DFT results

Within revPBE, B1 silver chloride is found to have a volume of 23.8 A^3/atom. When it is measured, the volume is 21.33 Å³/atom (diffraction).

ordered Ga$_{0.75}$Al$_{0.25}$P$_{0.75}$As$_{0.25}$ (space group Amm2, No. 38) (-2.4% [100] uniaxial strain) was studied in PET-OMAD-S+D3(BJ) (machine-learned potential), where its volume equals 20.0 A^3/atom.

CSi3 (space group Pmn21) was studied in DFT (LDA), where its volume equals 14.3 A^3/atom.

TiSiGe (space group C2/m, No. 12) (-1.2% (001) biaxial strain) was studied in revTPSS (remark: doubtful: the result may have an error that comes from the set-up or the analysis), where its volume equals 14.2 A^3/atom.

Within DFT-PBEsol, GeHfO$_4$ (space group P-6m2, No. 187) is found to have a volume of 25.2 A^3/atom. When GeHfO4 (I41/a) is measured, the volume is 10.34 Å³/atom (diffraction).

stishovite (silica) (at 8 GPa) was studied in DFT-PBEsol, where its volume equals 7.7 A^3/atom. When SiO2 (P42/mnm) at ambient pressure is measured, the volume is 7.76 Å³/atom (diffraction).

Within SevenNet-0 (machine-learned potential), delafossite CuRhO$_2$ (+1.5% (0001) biaxial strain) is found to have a volume of 12.4 A^3/atom. Measurements on unstrained CuRhO2 (R-3m) find a volume of 11.71 Å³/atom (diffraction).

ScNbFe$_4$ (space group P-6m2, No. 187) (at 7.5 GPa) was studied in PET-OMat-S (machine-learned potential), where its volume equals 12.6 A^3/atom.

Within rev-vdW-DF2, Sn$_2$GeSe$_6$ (space group P-31m, No. 162) is found to have a volume of 25.4 A^3/atom.

Within PET-MAD-S 1.6 (machine-learned potential), KBiZr$_2$O$_6$ (space group Fm-3m, No. 225) is found to have a volume of 14.1 A^3/atom.

Within DFT-r2SCAN, 4H-silicon is found to have a volume of 20.1 A^3/atom. Experimentally, Si (Fd-3m) has a volume of 20.02 Å³/atom (298 K, diffraction).

Within PET-OMAD-S (machine-learned potential), ordered Ta$_{0.5}$Nb$_{0.5}$C (space group P-6m2, No. 187) is found to have a volume of 10.9 A^3/atom.